| Crystal | Space group | Case | Functional | Remark | Result | experiment |
|---|---|---|---|---|---|---|
| YRh₂Zn₃ | P6/mmm, No. 191 | - | r²SCAN | - | mean atomic volume 16 A^3/atom | - |
| keatite (silicon dioxide) | P4₃2₁2, No. 96 | +2.4% shear strain between [001] and [110] | HSE06 | - | calculated smallest direct gap 7.495 eV | unstrained SiO2 (P42/mnm): optical gap 8.75 eV (single crystal, 290 K, optical absorption threshold) |
| tungsten digermanide | I4/mmm, No. 139 | - | SevenNet-0 (machine-learned potential) | - | total energy with respect to the P6222 structure -28.97 meV/atom | - |
| ZrTa₇C₄ | Pm, No. 6 | - | SCAN | doubtful: it includes the strain energy of another functional's geometry | E_f -0.6 eV/atom | - |
| Rb₂TeCl₄Br₂ | I4/mmm, No. 139 | on the lattice of Cs2TeCl4Br2 | vdW-DF3-opt1 | - | calculated energy band gap 2.0 eV | - |
| AuPd₂CuSn₂ | P3m1, No. 156 | - | HSE12 | - | mean atomic volume 17 A^3/atom | - |
| Zn3SnHg2S6 | P1 | - | HSE06 | - | bulk elastic modulus 59 GPa | - |
| K2AgAuSe2 | C2/m | - | HSE06 | - | E_f -0.8 eV/atom | - |
| RbLi₃S₂ | C2/m, No. 12 | +1.5% biaxial strain in the (100) plane | r²SCAN | - | mean atomic volume 21 A^3/atom | - |
| NbW₄Mo₅ | P4/mmm, No. 123 | - | PBEsol | doubtful: two programs disagree under PBEsol | R(589 nm) 52.33 %; optical constant n at 589 nm 3.454; k (589 nm) 3.024; k (193 nm) 2.944 | - |
| Ni₅PtAl₂ | I4/mmm, No. 139 | - | PET-OMat-S (machine-learned potential) | - | mean atomic volume 12 A^3/atom | - |
| ZrSn2S4Se2 | C2/m | - | HSE06+D3 | - | mean atomic volume 24 A^3/atom | - |
| Ba₃GeO₅ | P4̄3m, No. 215 | - | PBEsol | - | Poisson's ratio (Voigt–Reuss–Hill average) 0.357; polycrystalline P-wave velocity 4.472 km s⁻¹; polycrystalline transverse sound velocity 2.107 km s⁻¹; Debye temperature (elastic) 265.8 K | - |
| Sc₅As₄S | I4/mmm, No. 139 | - | r²SCAN | - | E_f -1.7 eV/atom | - |
| CoPt₂Zn | P4mm, No. 99 | on the lattice of CoNi2Zn | r²SCAN | - | DOS within ~0.2 eV of EF 0.458 states/eV per atom; mean carrier speed at the Fermi energy 6.112 10⁵ m/s; spin polarization around the Fermi energy -33.91 %; maximum local spin moment 1.611 Bohr magnetons | - |
| Cd2Al2S4Se | P-3m1 | - | MS-PBEl | doubtful: it includes the strain energy of another functional's geometry | E_f -0.8 eV/atom | - |
| PtCu6In | P-6m2 | at 2.5 GPa | r²SCAN | - | length of lattice vector a 5.279 Å; unit-cell parameter c 4.282 Å; ρ 11.11 g/cm^3; average distance from each atom to its closest neighbor 2.572 Å; minimum first-shell coordination distance d_min of Cu 2.509 Å; longest Cu bond length in the first coordination shell 2.770 Å | - |
| Ru2IrO6 | P-3m1 | +1.6% biaxial strain in the (0001) plane | PBEsol+DMFT | - | calculated energy band gap 0.0 eV | - |
| BaHfN₂O₈ | P3̄m1, No. 164 | - | r²SCAN | - | mean atomic volume 13 A^3/atom | - |
| Mg2LuBiO6 | R3 | - | PBEsol | - | isotropic shear modulus μ (Hill approximation) 73.72 GPa; Hill Young's modulus EH 187.1 GPa; single-crystal elastic constant C11 247.2 GPa; single-crystal elastic constant C12 105.2 GPa; single-crystal elastic constant C13 80.64 GPa | - |
| KPbF₃ | Pm3̄m, No. 221 | - | PBEsol | - | mean atomic volume 22 A^3/atom | - |
| Hg₅PbS₃Se₃ | P3m1, No. 156 | - | PET-OMat-S (machine-learned potential) | - | mean atomic volume 30 A^3/atom | - |
| K2Ga2As3 | P21/c | - | PBEsol | without LO-TO splitting | highest optical phonon frequency at Γ 251 cm^-1 | - |
| ScRhGa | Pnma | - | r2SCAN+SOC | - | calculated energy band gap 0.0 eV | - |
| GaBSi₄Sb₂ | I4̄, No. 82 | - | PET-MAD-S 1.6 (machine-learned potential) | without LO-TO splitting | highest optical phonon frequency at Γ 703 cm^-1 | - |
| Na₂SnBrI₃ | I4mm, No. 107 | at 6 GPa | HSE06 | - | length of lattice vector a 5.739 Å; unit-cell parameter c 14.28 Å; ρ 4.417 g/cm^3; average distance from each atom to its closest neighbor 2.726 Å; minimum first-shell coordination distance d_min of Sn 2.690 Å; longest Sn bond length in the first coordination shell 3.016 Å | - |
| Ga₄GeSb₂Se | I4̄2m, No. 121 | - | PET-MAD-S 1.6 (machine-learned potential) | - | E_f -0.3 eV/atom | - |
| SnSe | I4/m | +0.8% biaxial strain in the (001) plane | r²SCAN | - | conduction-band effective mass 0.50 m₀ | - |
| Hf₄Te₃Se₅ | Pm, No. 6 | on the lattice of Pt4Te3Se5 | PBEsol | - | calculated energy band gap 0.0 eV | - |
| WMn₂AlB₄ | Pmmm, No. 47 | - | r²SCAN | - | ρ 8.154 g/cm^3; average distance from each atom to its closest neighbor 1.977 Å; length of lattice vector a 2.981 Å; b 3.056 Å; unit-cell parameter c 8.136 Å; mean bond length between the W site and its 12 nearest neighbours 2.360 Å | - |
| Zr₄CrC₂N₃ | I4mm, No. 107 | - | HSE06 | not the ground state | calculated energy band gap 0.0 eV | - |
| Pu₄As₃P | Pm3̄m, No. 221 | - | PBEsol | - | magnetization M 2.5 μB/atom | - |